Calculated properties

TlBaCuO2 [Pnma] / r²SCAN+U / atomic volume: 20.7 A^3/atom
orthorhombic GeSeS [Pmmn] / HSE06 / electron complexity factor (HSE06): 1 / HSE06 electron effective mass along the lightest direction: 0.16 m₀ / me* (HSE06, heaviest direction): 0.27 m₀ / minimum vertical separation between the two lowest conduction bands near the CBM (HSE06): 0.82 eV / assured electron complexity factor (HSE06): 1 / assured DOS mass md* for electrons from HSE06: 0.21 m₀
cubic Cu7SnS8 [F-43m] / r2SCAN / calculated density: 4.67 g/cm³ / decomposition energy (negative if stable): 7 meV/atom / cohesive energy Ec: 3.74 eV per atom / DOS at EF: 0.75 per eV per atom
CuMg9O10 [C2/m] / Meep, on r²SCAN+U with the gap of HSE06 / polarization extinction ratio (PER) of the wire grid at 365 nm: 0.0 dB / optical transmission through the wire-grid polarizer (WGP) at 365 nm: 96 %
cubic ZnO2 [Pa-3] / TASK / theoretical band gap: 3.45 eV; vs lab value: ZnO2 (Pa-3): band gap = 4.6 eV (nanostructure, optical absorption)
monoclinic Hf2O3Se [P21] / HSE06, on the structure from r²SCAN+rVV10 / ε∞ (HSE06): 5.52
rhombohedral CaSnN2 [R-3m] / r2SCAN / theoretical band gap: 2.16 eV; vs lab value: band gap = 2.3 eV (UV-vis diffuse reflectance)
triclinic Li3CaSbO5 [P-1] / r2SCAN / formation enthalpy: -2.24 eV per atom
Cs2InSb2 [Cmcm], temperature: 300 / Boltzmann equation in PET-MAD, on a structure that the potential relaxed and DFT didn't / phonon ⟨Γ/ω⟩ at room temperature (MLIP, BTE): 10.40 %
spinel MgIn2O4 / HSE06 / theoretical smallest valence-to-conduction band separation at the same k-point: 3.54 eV
ZnSnO2 [Pnnm], carriers: electrons / HSE06 / HSE06 electron effective mass along the lightest direction: 0.28 m₀ / me* (HSE06, heaviest direction): 0.45 m₀ / assured DOS mass md* for electrons from HSE06: 0.59 m₀ / electron complexity factor (HSE06): 2.1 / assured electron complexity factor (HSE06): 2 / minimum vertical separation between the two lowest conduction bands near the CBM (HSE06): 0.04 eV
Na2SnSCl2 [Imm2] / r²SCAN+rVV10 / shear elastic modulus: 18 GPa / Young's modulus of elasticity: 44 GPa
CsTi6Ge2Si4Te6 [Fmmm] / phonons alone in r²SCAN, at 300 K / electronic mean free path ℓ at room temperature calculated with r²SCAN: 12.4 nm
monoclinic InGe2P [Cm] / r²SCAN+rVV10 / formation enthalpy: -0.06 eV per atom
rhombohedral Mg3V2O8 [R-3m] / Boltzmann equation in the hybrid HSE06 / off-diagonal fraction κOD/κL at room temperature from phonon Boltzmann transport at the HSE06 level: 7.14 % / HSE06 Boltzmann-transport lattice thermal conductivity anisotropy (highest/lowest direction) at room temperature: 1.29 / HSE06 lattice thermal conductivity along the least conductive direction at room temperature: 6.50 W/m·K / HSE06-BTE average phonon linewidth normalized by frequency at room temperature: 1.88 % / average κL at room temperature (HSE06, BTE): 7.14 W/m·K
rhombohedral Bi2SnS4 [R-3m] / r²SCAN+rVV10 / atomic volume: 25.9 A^3/atom